Computed values

compound; space group; theory; result; experiment
At1 Cl3; Cmc2_1, orthorhombic; r2SCAN+rVV10; "effective mass of holes in the c direction 0.86 m_e; hole effective mass along a 1.1 m_e; m_h* (∥ b) 2.1 m_e"; -
O8 Rh1 Ru1 Sr2; P1, triclinic; r2SCAN meta-GGA; "4d-projected electron count per Rh site in the occupied bands 6.7; VBM-referenced center of mass of the occupied Rh 4d partial DOS -3.93 eV; 4d-projected electron count per Ru site in the occupied bands 5.3; VBM-referenced center of mass of the occupied Ru 4d partial DOS -5.45 eV; 2p-projected electron count per O site in the occupied bands 4.8; VBM-referenced center of mass of the occupied O 2p partial DOS -2.75 eV"; -
tetragonal silver(I) iodide; -; r2SCAN+SOC; r2SCAN band gap with spin-orbit coupling 1.52 eV; AgI (P63mc): band gap 2.8 eV
B4 Hf1 Mn1; Pbam, orthorhombic; r2SCAN meta-GGA; E_f -0.67 eV atom⁻¹; -